Simulation summary

Crystal & Space group & System & Functional & Result & lab value \\
\hline
InGa$_{3}$TeSe$_{3}$ & No. 156 & bromine atom occupying a selenium lattice site (site 3 of 3), 1 in every 12 substituted & PBE+D3(BJ) & lattice constant a 3.950 Å; lattice constant c 16.15 Å; mean distance from the doped site to its 3 nearest neighbours 2.740 Å; change in volume per atom 1.177 % & - \\
BC$_{2}$As & No. 25 & at a (100) biaxial strain of +1% & PBEsol & lattice constant a 2.919 Å; lattice constant b 2.968 Å; lattice constant c 4.304 Å & - \\
TaNbC2 & R-3m & B substituting for C, 1 in 14 & PBEsol & lattice constant a 3.150 Å; lattice constant c 15.44 Å; mean distance from the doped site to its 6 nearest neighbours 2.246 Å; change in volume per atom 0.565 % & - \\
Ga5AlN6 & P3m1 & Si substituting for N (site 6 of 6), 5.56% Si & PBEsol & lattice constant a 3.203 Å; lattice constant c 15.79 Å; mean distance from the doped site to its 4 nearest neighbours 2.259 Å; change in volume per atom 4.253 % & - \\
ZrTiN$_{2}$ (zirconium titanium nitride) & No. 166 & iron atom occupying a titanium lattice site, 1 in every 7 substituted & PBE & lattice constant a 3.155 Å; lattice constant c 15.19 Å; mean distance from the doped site to its 6 nearest neighbours 2.246 Å; change in volume per atom 0.185 % & - \\
Na-Ag-In compound Na$_{3}$AgIn$_{2}$ & No. 227 & - & r2SCAN & lattice constant a 13.64 Å & a = 13.714 Å (diffraction) \\
thortveitite-type indium germanate & - & - & r2SCAN & lattice constant a 6.702 Å; lattice constant b 8.839 Å; lattice constant c 4.956 Å & a = 6.647, b = 8.773, c = 4.918 Å (300 K, X-ray diffraction, on the paper's own axes) \\
aluminum phosphide & No. 12 & - & PBE & lattice constant a 6.728 Å; lattice constant b 3.886 Å; lattice constant c 6.958 Å; density 2.235 g/cm³; mean distance to the nearest neighbour 2.323 Å; mean distance from P to its 4 nearest neighbours 2.364 Å & AlP (cubic, F-43m): density = 2.4 g/cm³ (300 K) \\
ZnCl2 & I-42d & - & PBEsol & lattice constant a 5.520 Å; lattice constant c 10.01 Å; density 2.967 g/cm³; mean distance to the nearest neighbour 2.267 Å; shortest distance between two atoms 2.267 Å & a = 5.398, c = 10.33 Å (powder, X-ray diffraction), density = 2.91 g/cm³ (α) \\
β-tin nitride & No. 176 & carbon atom occupying a nitrogen lattice site (site 1 of 2), 1 in every 16 substituted & PBEsol & lattice constant a 8.898 Å; lattice constant c 3.427 Å; mean distance from the doped site to its 3 nearest neighbours 2.101 Å; change in volume per atom 1.296 % & - \\
SnGe$_{5}$N$_{8}$ & No. 166 & - & PBE & lattice constant a 5.967 Å; lattice constant c 14.76 Å & - \\
Hf$_{2}$Ti$_{3}$CN$_{4}$ & No. 160 & boron atom occupying a nitrogen lattice site (site 3 of 4), 8.33% B doping & PBE & lattice constant a 3.130 Å; lattice constant c 38.00 Å; mean distance from the doped site to its 6 nearest neighbours 2.279 Å; change in volume per atom 1.250 % & - \\